Computed values

Dy₄PdGa₁₂ (Im3̄m) was studied in DFT (r2SCAN), where its volume equals 18 Å³ per atom.
CsLaZnTe₃ (Cmcm) was studied in hybrid DFT (HSE06), where its volume equals 40 Å³ per atom. As measured, it has a volume of 37.97 Å³/atom (153 K, diffraction).
ordered ZnSe₀.₇₅S₀.₂₅ (R3m) was studied in hybrid DFT (HSE06), where its volume equals 22 Å³ per atom.
Pd₁₃Te₂ (P1̄) was studied in DFT (r2SCAN), where its volume equals 16 Å³ per atom.
matlockite-type bismuthyl iodide was studied in HSE06+D3, where its volume equals 23 Å³ per atom. In experiments on it, the volume is 24.16 Å³/atom (diffraction).
Sc₈C₃OS₄ (R3̄m) was studied in DFT (r2SCAN), where its volume equals 15 Å³ per atom.
Within r2SCAN+rVV10, BiSb₃S₆ (P2₁/m) is found to have a volume of 25 Å³ per atom.
Ti₄Ta₃Ni (Im3̄m) was studied in DFT (r2SCAN), where its volume equals 16 Å³ per atom.
LaNbSi (P4/nmm) was studied in r2SCAN+rVV10, where its volume equals 23 Å³ per atom.
ZrNb₂Al₄ (I4/mmm) was studied in DFT (r2SCAN), where its volume equals 18 Å³ per atom.
Mg₂VO₃ (P3̄m1) was studied in DFT (r2SCAN), where its volume equals 9 Å³ per atom.
Ni3PtGa4 (R3) was studied in DFT (r2SCAN), where its volume equals 13 Å³ per atom.
Within r2SCAN+rVV10, Nb2Ru6B (Fm-3m) is found to have a volume of 14 Å³ per atom.
KSmPdO₃ (C2/m) was studied in hybrid DFT (HSE06), where its volume equals 15 Å³ per atom. In the lab, it shows a volume of 15.23 Å³/atom (294 K, diffraction).
TlAlTe₂ (I4/mcm) was studied in r2SCAN+rVV10, where its volume equals 31 Å³ per atom.
Within r2SCAN+rVV10, ordered CdTe₀.₂₅Se₀.₇₅ (P4̄3m) is found to have a volume of 30 Å³ per atom.
Within r2SCAN+rVV10, ZrGeSb (P4/nmm) is found to have a volume of 21 Å³ per atom.
YbCu₃Mn₄O₁₂ (Im3̄) was studied in r2SCAN+U, where its volume equals 10 Å³ per atom.
half-Heusler VCoGe was studied in DFT (r2SCAN), where its volume equals 14 Å³ per atom.
Tl2PbZrS4 (C2/c) was studied in DFT (r2SCAN), where its volume equals 26 Å³ per atom. Experimentally, it has a volume of 25.31 Å³/atom (296 K, diffraction).
HfTi2N (Cmmm) was studied in DFT (r2SCAN), where its volume equals 15 Å³ per atom.
barium zinc oxide (P3₁21) was studied in HSEsol, where its volume equals 16 Å³ per atom. Experiment gives BaZnO2 (P3121) a volume of 17.00 Å³/atom (diffraction).
CuAl₃Sb₂Se₂ (P4̄m2) was studied in hybrid DFT (HSE06), where its volume equals 26 Å³ per atom.
Within r2SCAN+rVV10, AgMgAlTe3 (Cm) is found to have a volume of 31 Å³ per atom.
YAgPb (P6̄2m) was studied in DFT (r2SCAN), where its volume equals 25 Å³ per atom.
NbNi₄ (Imma) was studied in DFT (r2SCAN), where its volume equals 12 Å³ per atom.
Within DFT (r2SCAN), tau-Zr₂Co₂₁B₆ is found to have a volume of 10 Å³ per atom. In experiments on it, the volume is 10.26 Å³/atom (diffraction).
Ag₂Ta₄O₁₁ (R3̄c) was studied in hybrid DFT (HSE06), where its volume equals 12 Å³ per atom.
CoSnGe (F4̄3m) was studied in DFT (r2SCAN), where its volume equals 17 Å³ per atom.
Within r2SCAN+rVV10, AgMg₂InS₄ (Pmn2₁) is found to have a volume of 23 Å³ per atom.
white tin (elemental tin) was studied in DFT (r2SCAN), where its volume equals 28 Å³ per atom. In the lab, Sn (I41/amd) shows a volume of 27.05 Å³/atom (diffraction).
Within DFT (r2SCAN), HfNi₂Si₃ (I4/mmm) is found to have a volume of 15 Å³ per atom.